Calculated properties

- Ni$_5$Co (P4/mmm, tetragonal): r2SCAN theoretical band gap 0.00 eV
- Zn$_3$K$_2$H$_8$ (Pc, monoclinic): r2SCAN theoretical band gap 3.71 eV
- Be$_2$CdS$_3$ (Cmc2$_1$, orthorhombic): r2SCAN+rVV10 theoretical band gap 3.64 eV
- RbFrS (Pnma, orthorhombic): HSE06 theoretical band gap 2.82 eV
- LiMg$_5$Nb$_5$O$_{21}$S (P1, triclinic), without spin polarization: r2SCANh theoretical band gap 4.97 eV
- Zr$_2$ScAs (P4$_2$/n, tetragonal): r2SCAN theoretical band gap 0.00 eV
- Sr$_2$RbNF$_2$ (P$\bar{3}$m1, trigonal): DD-RSH-CAM with spin-orbit coupling theoretical band gap 3.34 eV
- Ho$_2$GeO$_5$ (P2$_1$/c, monoclinic): HSE06 (remark: 4f levels left out) theoretical band gap 5.61 eV
- wolframite-type magnesium tungstate: DD-RSH-CAM with spin-orbit coupling theoretical band gap 6.16 eV; vs experiment: band gap 4.06 eV (wolframite, monoclinic)
- alpha-V2O5 (Pmmn): HSE06 theoretical band gap 3.42 eV; vs experiment: optical gap 2.31 eV (powder, diffuse reflectance)
- GdYFeSc$_3$O$_{12}$ (P1, triclinic): HSE06 theoretical band gap 3.72 eV
- In$_3$AgTe$_2$Se$_3$ (P1, triclinic): G0W0 with spin-orbit coupling theoretical band gap 1.20 eV
- strontium magnesium molybdate (Sr$_2$MgMoO$_6$) (I4/m, tetragonal): r2SCAN theoretical band gap 2.57 eV; vs experiment: band gap 2.7 eV (powder, diffuse reflectance)
- AlZn$_2$AgTe$_4$ (I$\bar{4}$2m, tetragonal): DD-r2SCANH with spin-orbit coupling theoretical band gap 2.03 eV
- chalcopyrite CuGaTe2 (I-42d): an optimally tuned hybrid with spin-orbit coupling theoretical band gap 1.25 eV; vs experiment: band gap 1.24 eV (chalcopyrite)
- RhY$_9$Te$_8$ (R$\bar{3}$, rhombohedral): HSE06 theoretical band gap 0.00 eV
- ReTaO$_6$ (P2$_1$, monoclinic): HSE06 theoretical band gap 2.49 eV
- wurtzite GaN (P63mc): DD-RSH-CAM with spin-orbit coupling theoretical band gap 3.62 eV; vs experiment: band gap 3.4 eV (wurtzite, optical)
- KSnP (P63mc): r2SCAN theoretical band gap 1.18 eV
- InRbSb (C2/m, monoclinic): HSE06 theoretical band gap 0.44 eV
- Zr4Ga3Si4 (Cmcm): r2SCAN theoretical band gap 0.00 eV
- ZrTaC2 (I41/amd): r2SCAN theoretical band gap 0.00 eV
- CoCu$_2$Sr$_2$O$_2$S$_2$ (I4/mmm, tetragonal): r2SCAN theoretical band gap 1.39 eV
- In$_{15}$Au$_{17}$Zr$_{16}$ (I$\bar{4}$3m, cubic): r2SCAN theoretical band gap 0.00 eV
- CaGd2Al4SiO12 (I41/acd): r2SCAN theoretical band gap 5.15 eV
- VO(AsO$_4$)·3H$_2$O (P$\bar{4}$, tetragonal): HSE06 theoretical band gap 3.86 eV
- ordered Rb$_{0.5}$K$_{0.5}$AlTaO$_3$F$_3$ (Cm, monoclinic): HSE06 theoretical band gap 6.04 eV
- Zn$_2$AsI (I$\bar{4}$2d, tetragonal): HSE06 theoretical band gap 2.24 eV
- Ca3Ga2Sn3O12 (I41/acd): r2SCAN theoretical band gap 2.94 eV
- ferroelectric lithium tantalate (R3c, rhombohedral): HSE06 theoretical band gap 5.43 eV; vs experiment: band gap 4.7 eV
- NaZnIn$_2$P$_3$O$_{12}$ (C2/c, monoclinic): r2SCAN theoretical band gap 4.15 eV
- CuLi$_7$Cl$_8$ (Fm$\bar{3}$m, cubic): HSE06 theoretical band gap 4.58 eV